According to r2SCAN+rVV10, Rh2SiSe5 (P2/m) has an energy of formation of -0.6 eV/atom.

At the the learned potential PET-MAD, at its own relaxed structure and not DFT's level, ZrAsP (P4/nmm) shows a volume in a learned potential, at its own relaxed structure of 17.81 Å³ per atom, a formation energy in a learned potential, at its own relaxed structures of -1.013 eV per atom and an energy above rivals in a learned potential, at its own relaxed structures of 31 meV per atom.

At the r2SCAN+rVV10 level, AgCuSbO4 (P2/c) shows a net moment of 0.0 μB/atom.

According to r2SCAN+U+rVV10, FeRhO2(SO4) (C2) has an energy of formation of -1.3 eV/atom.

According to r2SCAN+rVV10, CoAgAs (P21/c) has a density of 9.17 g/cm³, an energy above competing phases of 55 meV/atom, a cohesive energy of 3.84 eV/atom and a states at Fermi level of 0.33 per eV per atom.

According to r²SCAN, SrZnS2 (P21/c) has a density of 3.69 g/cm³, an energy above competing phases of 99 meV/atom and a cohesive energy of 3.92 eV/atom.

According to r²SCAN, Hf9Zn7 (321) (Pm-3m) has a surface energy of 2.0 J/m2.

At the r2SCAN+U level, CuMgCoO3 (P4/nmm) shows a net moment of 0.3 μB/atom.

At the r²SCAN level, dysprosium vanadate (Pbcn) shows a volume of 12 Å³/atom. Experimentally, DyVO4 (I41/amd) has a volume of 13.34 Å³/atom (diffraction).

According to r²SCAN, Cu2Ga5O2N (C2/m) has a net moment of 0.0 μB/atom.

At the HSE06 level, Rh3O4F (Cm) shows a calculated least direct gap of 2.40 eV.

According to r²SCAN, YCrC2 (P63/mmc) has an energy of formation of -0.3 eV/atom.

At the r2SCAN+rVV10 level, InGaS3 (P61) shows an energy of formation of -0.8 eV/atom.

According to r2SCAN+rVV10, Mg2CdSeS2 (Cmc21) has a volume of 24 Å³/atom.

At the r²SCAN level, TaRh3Si (P2/m) shows a net moment of 0.0 μB/atom.

According to r²SCAN, MnPd5 (P6/mmm) has an energy of formation of 0.1 eV/atom.